Simulation summary

PET-OMat-S (machine-learned potential) gives Ga₂Te₃ (gallium(III) telluride) (space group #169) a mean atomic volume of 33.2 Å³/atom.
GGA-PBEsol gives the Co-Ta-Mo compound CoTaMo₄ (space group #65) a formation energy from the elements of 0.11 eV/atom.
r²SCAN predicts that cesium magnesium iodide (CsMg₂I₅) (space group #5) has a mean atomic volume of 45.8 Å³/atom.
MACE-MPA-0 (machine-learned potential) predicts that Gd₂Fe₂O₃Se₂ (space group #139) has a K0 of 84 GPa.
r²SCAN gives the Pd-Au-Sn compound Pd₉AuSn₂ (space group #123) a K0 of 169 GPa.
r2SCAN+rVV10 predicts that FeMoS₄Cl (space group #129) has a mean atomic volume of 25.3 Å³/atom.
BLYP predicts that calcium copper arsenide (CaCu₅As₄) (space group #164) has an electronic density of states near the Fermi level (within about 0.2 eV) of 0.465 states/eV per atom.
DFT-LDA gives Ti₉Al₃C₂N (space group #164) (-3.6% biaxial strain in the (10-10) plane) an electronic density of states near the Fermi level (within about 0.4 eV) of 0.715 states/eV per atom.
r²SCAN predicts that rhodium silver fluoride (RhAgF₆) (space group #148) (remark: doubtful) has a unit cell dimension c of 14.51 angstrom.
v2-sregTM predicts that cobalt platinum nickel silicide (CoPt₃Ni₂Si₃) (space group #44) has an electronic density of states near the Fermi level (within about 0.2 eV) of 0.667 states/eV per atom.
GGA-PBEsol gives Sn₃Ge₅S₈ (space group #8) (Cm order with 38% unlike pairs) a formation energy from the elements of -0.35 eV/atom.
r²SCAN gives RhCd3Cu4 (space group I4/mmm) a theoretical VBM–CBM gap of 0.00 eV.
HSE gives CaMnF6 (space group R-3) (remark: doubtful: it relaxed to a cell whose proportions differ from the given one's by over 8%) a total magnetic moment per atom of 0.38 μB per atom.
HSEsol gives In₃AlGa₂P₃Sb₃ (space group #159) a theoretical VBM–CBM gap of 0.56 eV.
r²SCAN gives AsTaO₄ (space group #36) a crystal density of 6.776 g cm⁻³, an average distance from each atom to its closest neighbor of 1.888 angstrom, an a-axis lattice constant of 3.900 angstrom, a b-axis lattice constant of 14.40 angstrom, a unit cell dimension c of 5.584 angstrom and an average distance from the As site to its 6 nearest neighbors of 2.319 angstrom.
r²SCAN predicts that thorium thallium gold selenide (ThTlAuSe₃) (space group #63) has a mean atomic volume of 28.3 Å³/atom.
HSE gives Zn₂Cd₂SSe₃ (space group #113) (on the lattice of Mg2Zn2SSe3) a theoretical VBM–CBM gap of 2.17 eV.
r²SCAN predicts that calcite-type ytterbium borate has a mean atomic volume of 11.2 Å³/atom. In the lab, YbBO3 (P63/mcm) shows a volume of 10.53 Å³/atom (diffraction).
r²SCAN gives zirconium titanium molybdenum nitride (ZrTi₂MoN₄) (space group #160) (-0.5% biaxial strain in the (0001) plane) an energy relative to the unstrained structure of 0.842 meV per atom and an average in-plane stress (tensile positive) of -2.218 GPa.
rev-vdW-DF2 gives LaHAt₂ (space group #160) a formation energy from the elements of -1.33 eV/atom.
MACE-MPA-0 (machine-learned potential) gives Cd2GeSe4 (space group I-4) (remark: without LO-TO splitting) a highest optical phonon frequency at Γ of 235 cm⁻¹.
optB88-vdW predicts that fcc iridium (space group #225) (-1.5% biaxial strain in the (110) plane) has an electronic density of states near the Fermi level (within about 0.2 eV) of 0.953 states/eV per atom, a ⟨vF⟩ of 7.676 10⁵ m/s, an energy relative to the unstrained structure of 14.88 meV per atom and an average in-plane stress (tensile positive) of -10.96 GPa.
optB86b-vdW predicts that Ti₄C₂AsSe (space group #187) has a theoretical VBM–CBM gap of 0.00 eV.
MACE-MPA-0 (machine-learned potential) gives the Nb-W compound NbW₈ (space group #139) (+3% biaxial strain in the (001) plane) an energy relative to the unstrained structure of 51.39 meV per atom and an average in-plane stress (tensile positive) of 15.81 GPa.